Within DFT-PBEsol, Na$_{2}$YSbTe$_{4}$ (No. 10) is found to have an enthalpy of formation of -0.87 eV atom⁻¹.

Within DFT-PBEsol, SrGeV$_{2}$O$_{8}$ (No. 147) is found to have an average ε$_{∞}$ of 3.914, a long-wavelength refractive index n$_{∞}$ averaged over polarisation directions of 1.978, a birefringence (n$_{e}$ − n$_{o}$) of -0.082 and a lowest optical-branch frequency at the BZ center (negative for an imaginary mode) of 52.47 1/cm.

AlB$_{2}$N$_{3}$ (No. 36) (P = 12 GPa) was studied in GW (G₀W₀@r2SCAN), where its calculated min. direct gap equals 6.639 eV.

Within DFT-PBEsol, Cs$_{2}$Sr$_{2}$PBi (No. 99) is found to have a direction-averaged hole mass m$_{h}$ (harmonic mean) of 0.753 m_0, a shear modulus (VRH average) of 7.98 GPa, an E$_{VRH}$ of 20.66 GPa, an elastic stiffness constant C$_{11}$ of 33.52 GPa and an elastic stiffness constant C$_{12}$ of 5.39 GPa.

Within DFT-r2SCAN, Sc2TeS (R-3m) is found to have a mass per unit volume of 4.868 g/cm³, an avg. NN distance r$_{NN}$ of 2.685 Å, a unit-cell edge length a of 3.880 Å, a cell parameter along the c axis of 19.59 Å and a mean distance d$_{avg}$ of the 3 nearest atoms from the Sc site of 2.585 Å.

In the lab, unstrained ZrO2 (P21/c) shows a band gap of 5.5 eV. ferroelectric orthorhombic zirconium dioxide (biaxially strained by +0.5% in the (010) plane) was studied in DFT-HSE06, where its calculated VBM–CBM gap equals 5.48 eV.

Within MS-PBEl, Mo$_{2}$RhPt (No. 47) (remark: doubtful: it includes the strain energy of another functional's geometry) is found to have an enthalpy of formation of -0.30 eV atom⁻¹.

Within r2SCAN+SOC, BaCuZnSn (No. 160) is found to have a mean atomic volume of 26.0 Å³ per atom.